First-principles data

| Crystal | Symmetry | Case | Theory | Result | measured |
|---|---|---|---|---|---|
| tetragonal Sr2FeO2F2 | I4/mmm, #139 | -2.4% uniaxial strain along [110] | DFT-r2SCAN | magnetic moment per atom 0.5 μB/atom | - |
| orthorhombic Al5NP4 | Imm2, #44 | - | DFT-PBEsol | reciprocal of the direction-averaged inverse hole effective mass 0.434 m_0; VRH shear modulus G 51.27 GPa; Young's modulus (Voigt–Reuss–Hill average) 130.7 GPa; Hill-averaged Poisson ratio 0.275; Vickers hardness (empirical model) 7.742 GPa | - |
| SiH | R-3m | - | CAM-B3LYP | computed smallest direct gap 5.979 eV | - |
| N2O | Pnma | - | TASK | computed smallest direct gap 7.318 eV | - |
| Ag2HgI4 | P-42m | - | DFT-r2SCAN | volume per atom 38 Å³/atom | volume = 36.41 Å³/atom (diffraction) |
| tetragonal Rb2TiCl4Br2 | I4/mmm, #139 | +2.4% biaxial strain in the (001) plane | PET-OMat-S+D3(BJ) (machine-learned potential) | min. optical phonon freq. at Γ (imag. as negative) 22.23 1/cm | - |
| tetragonal YIrInGa4 | P4/mmm, #123 | - | DFT-PBEsol | min. optical phonon freq. at Γ (imag. as negative) 86.00 1/cm; basal-plane resistivity due to electron-phonon scattering at 300 K 15.28 uOhm cm; e-ph resistivity at 300 K (I ∥ c) 21.89 uOhm cm; λ 0.340; electronic mean free path ℓ at 300 K 10.55 nm | - |
| tetragonal TiAgGa | P4/nmm, #129 | - | PET-MAD-S 1.6 (machine-learned potential) | min. optical phonon freq. at Γ (imag. as negative) 64.31 1/cm | - |